RhGaMgO4 in P4122, #91 by r²SCAN → stiffness matrix element C11 296 GPa, stiffness matrix element C12 112 GPa, stiffness matrix element C13 153 GPa, stiffness matrix element C33 251 GPa, stiffness matrix element C44 92.6 GPa, stiffness matrix element C66 50.7 GPa
Rh3CrTi4 in P4/mmm, #123 by r²SCAN → real part ε1 of the complex permittivity for 633 nm light 3.7, ε2 at 633 nm 19
Zn2Rh3Ni in Cmmm, #65 by r²SCAN → magnetic moment 0.40 μ_B/atom
Fe2Ta2Y in I4/mmm, #139 by r²SCAN → magnetic moment 0.00 μ_B/atom
PdNb5Ta2 in I4/mmm, #139 by r²SCAN → average volume per atom 17.5 Å³ per atom
InMgCa2 in Fm-3m, #225 by r²SCAN → In 5s electron count per atom (filled states) 1.6, EF-referenced center of mass of the occupied In 5s partial DOS -5.28 eV, In 5p electron count per atom (filled states) 3.7, EF-referenced center of mass of the occupied In 5p partial DOS -1.34 eV
Ca2PdPt3As4 in P-4m2 by r²SCAN → real part ε1 of the complex permittivity for 633 nm light -7.4, ε2 at 633 nm 9.9
NiZnP2O7 in P-1, #2 by r2SCAN+U → bulk modulus B 90 GPa
ZnSmAsO in P4/nmm, #129 by HSE06 (remark: 4f levels left out) → computed Eg 1.77 eV; vs measured: band gap 1.9 eV (optical)
C6H5AsN2S2 in P-1, #2 by r2SCAN+rVV10 → pressure coefficient of the band gap dE_g/dP -161 meV/GPa, computed derivative of the band gap with respect to ln V 1.85 eV, computed logarithmic volume derivative of the minimum direct bandgap 1.64 eV, bulk modulus B 11.5 GPa
Ca3K3IO8 in R-3m, #166 by r²SCAN → electron density-of-states effective mass 0.56 mₑ, Nc at room temperature 1.1e+19 per cm³, gap to the next-higher conduction band 3.35 eV, valence-band hole effective mass 2.4 mₑ, density-of-states mass md* for holes 3.9 mₑ, valence-band effective DOS at room temperature 2e+20 per cm³
Cu2AgSrF8 in I-4, #82 by r2SCAN+U → E_f -2.23 eV atom⁻¹
Pt6BaSi4 in P1, #1 by r²SCAN → orbital-resolved DOS at EF for Ba 5d (eV⁻¹ per Ba atom) 0.27, orbital-resolved DOS at EF for Pt 5d (eV⁻¹ per Pt atom) 0.23, orbital-resolved DOS at EF for Si 3p (eV⁻¹ per Si atom) 0.31
HgBa2SbP in P21/m, #11 by r2SCAN+rVV10 → electron mass parallel to the b-axis 0.48 mₑ, effective mass of electrons at an angle of 6° to the normal of the (100) plane 0.49 mₑ, effective electron mass at 6° to the c direction 0.86 mₑ
Zn2Au8Cu3 in Cmmm, #65 by r²SCAN → average atomic basin volume of copper from Bader analysis 11.3 Å^3, average atomic basin volume of gold from Bader analysis 20.7 Å^3, average atomic basin volume of zinc from Bader analysis 11.8 Å^3
IrRhLaSi2 in I-4m2, #119 by r²SCAN → ħω_p 4.04 eV, √⟨v_F²⟩ 5.53 ×10⁵ m/s, resistivity–mean free path product (ρλ) 18.1 ×10⁻¹⁶ Ω m², min. plasma freq. 3.27 eV, plasma frequency along the direction where it is highest 5.25 eV, ρ × λ (best axis) 11.3 ×10⁻¹⁶ Ω m²
PtCaAs2 in P2/m, #10 by r²SCAN → average interband dielectric loss factor ε″ over the 800–2500 nm band 7.7
BaNiCuAs2 in I-4m2 by r²SCAN → As 4s electron count per atom (filled states) 1.8, EF-referenced center of mass of the occupied As 4s partial DOS -11.28 eV, As 4p electron count per atom (filled states) 4.2, EF-referenced center of mass of the occupied As 4p partial DOS -3.34 eV
FeCm3O6 in Cmc21, #36 by r2SCAN+U → E_hull 1 meV per atom, density 10.19 g/cm³, total magnetic moment 0.00 μB per formula unit, formation energy per atom including spin-orbit coupling -3.133 eV atom⁻¹
Al2Ir2NiVTi2 in P-4m2, #115 by r²SCAN → E_f -0.88 eV atom⁻¹
K2CeMgTe4 in P2/m by r2SCAN+rVV10 → electron mass parallel to the b-axis 16 mₑ
Zn2Te2O7 in P1 by r²SCAN → average volume per atom 13.4 Å³ per atom
Pu2S3O12 in C2/c, #15 by r2SCAN+U → spin splitting between the valence band edges 2.24 eV, conduction band edge splitting ΔEc between spin channels 1.69 eV
Co2TiMg in P4/mmm, #123 by r²SCAN → nearest-neighbour Ti–Co distance 2.52 Å, nearest-neighbour Mg–Co distance 2.69 Å